Simulation summary

formula  space group  case  lab value  functional  remark  result
SnCo3Nb3GeSi2  Pm  uniaxial strain ∥ [100]: +1%  -  DFT (PBEsol)  -  density of states within about 0.2 eV of the Fermi level 0.872 states/eV per atom; energy relative to the unstrained cell 0.572 meV/atom; uniaxial stress, positive in tension 0.775 GPa
AlGa5N6  Cm  -  -  SevenNet-l3i5 (machine-learned potential)  -  lowest optical phonon at the zone centre (negative if imaginary) 138.8 cm⁻¹
GaAl2YN4  Cmmm  (010)-plane biaxial strain: +4.5%  -  DFT (PBE)  -  lattice constant a 6.471 Å; lattice constant b 8.308 Å; lattice constant c 3.280 Å; density 5.058 g/cm³; mean distance to the nearest neighbour 2.043 Å; shortest distance from N to its first shell of neighbours 1.938 Å
SbPbPCl  -  sheet  -  r2SCAN meta-GGA  doubtful  density of states within about 0.2 eV of the Fermi level 0.285 states/eV per atom
BaZrO3  P4mm  at 8 GPa  BaZrO3 (cubic perovskite, Pm-3m) at ambient pressure: smallest direct gap = 4.86 eV (UV-visible transmittance)  r2SCAN0  -  calculated smallest direct gap 6.197 eV
GaInAsSb  R3m  -  -  PET-OMAD-S (machine-learned potential)  without LO-TO splitting  highest zone-center phonon frequency 234 cm⁻¹
Sn2Zn3Cu  Pmm2  (100)-plane biaxial strain: +1%  -  DFT (PBEsol)  -  volume 18.9 Å³ per atom
Sc2PCl3  P4/mmm  +1.5% uniaxial strain along [110]  -  PET-MAD-S 1.6 (machine-learned potential)  -  energy relative to the unstrained cell 1.767 meV/atom; uniaxial stress, positive in tension 1.641 GPa
3C-aluminum nitride  -  uniaxial strain ∥ [001]: +1%  -  MEAM (force field)  -  energy relative to the unstrained cell 0.359 meV/atom; uniaxial stress, positive in tension 1.131 GPa
GaYN2  P-4m2  -  -  r2SCAN meta-GGA  -  hole mass (harmonic mean over directions) 1.402 m_e
MoWN2Br2  P-6m2  -  -  vdW-DF-cx  -  density of states within about 0.2 eV of the Fermi level 0.700 states/eV per atom
Ge6SeTe5  Cm  +2% biaxial strain parallel to (001), zero out-of-plane strain  -  DFT (PBEsol)  -  calculated smallest direct gap 0.547 eV
AlGaInP3  Imm2  (001)-plane biaxial strain: +1.5%  -  GFN1-xTB (tight binding)  -  volume 23.4 Å³ per atom
Ta5Ge3  I4/mcm  (001)-plane biaxial strain: -0.5%  -  r2SCAN meta-GGA  -  volume 16.4 Å³ per atom
Co2FeAl  Cmmm  Cmmm order with 67% unlike pairs  -  DFT (PBEsol)  -  volume 11.2 Å³ per atom
HfZr2NbO8  Pmm2  +1.5% uniaxial strain along [100]  -  DFT (PBEsol)  -  volume 10.9 Å³ per atom
Co4SrBa3O12  Pm  FM spin arrangement  -  DFT (PBEsol)  -  lattice constant a 4.730 Å; lattice constant b 5.551 Å; lattice constant c 9.564 Å; density 6.133 g/cm³; mean distance to the nearest neighbour 2.029 Å; β of the conventional cell 91.28 °
hcp lanthanum  -  -  La (dhcp, P63/mmc): bulk modulus = 27.9 GPa (300 K)  r2SCAN+rVV10  -  bulk modulus 25 GPa
scandium oxide  P-3m1  -  -  MACE-MPA-0 (machine-learned potential)  -  elastic constant C44 99.67 GPa
wurtzite GaAs  P63mc  +1.5% biaxial strain in the (0001) plane  -  Tersoff (force field)  -  energy relative to the unstrained cell 4.221 meV/atom; mean in-plane stress, positive in tension 1.964 GPa
ZnHg2SSe2  Cm  -  -  Stillinger-Weber (force field)  -  bulk modulus 62 GPa
PdMg2  P6222  -  -  DFT-LDA  doubtful: it includes the strain energy of another functional's geometry  formation energy -0.54 eV per atom
copper indium telluride  P3m1  -  -  DFT (PBE)  -  elastic constant C44 12.29 GPa
Nb2Hf4CN5  P-3m1  -  -  MS2  -  density of states within about 0.4 eV of the Fermi level 0.235 states/eV per atom
Ti2CN  Pmm2  -1.2% biaxial strain in the (100) plane  -  r2SCAN meta-GGA  -  volume 10.1 Å³ per atom
PtCu  P4/mmm  -  -  DFT (PBEsol)  -  volume 13.3 Å³ per atom
Cd2Li2NAs  R3m  P = 10 GPa  -  DFT (PBEsol)  -  lattice constant a 3.966 Å; lattice constant c 19.13 Å; density 6.265 g/cm³; mean distance to the nearest neighbour 2.258 Å; shortest distance from N to its first shell of neighbours 2.035 Å; longest distance from N to its first shell of neighbours 2.391 Å
Cr4KCsAs4  C2/m  P = 4 GPa  -  DFT (PBE)  -  lattice constant a 16.31 Å; lattice constant b 3.756 Å; lattice constant c 6.543 Å; density 5.746 g/cm³; mean distance to the nearest neighbour 2.584 Å; shortest distance from As to its first shell of neighbours 2.405 Å
SnNb2O6  P-3m1  P = 6 GPa  -  DFT (PBEsol)  -  hole mass (harmonic mean over directions) 1.432 m_e
HfTi3NbN5  I4mm  -  -  rev-vdW-DF2  -  density of states within about 0.2 eV of the Fermi level 0.373 states/eV per atom
NaLiAl2O4  C2/m  -  -  r2SCAN meta-GGA  -  mean electron effective mass 0.45 electron masses
tetragonal BaFe2As2  I4/mmm  -  a = 3.963, c = 13.022 Å (powder XRD)  DFT (PBE)  doubtful  lattice constant a 3.964 Å; lattice constant c 12.58 Å; density 6.701 g/cm³; mean distance to the nearest neighbour 2.538 Å; shortest distance from As to its first shell of neighbours 2.320 Å; longest distance from As to its first shell of neighbours 2.320 Å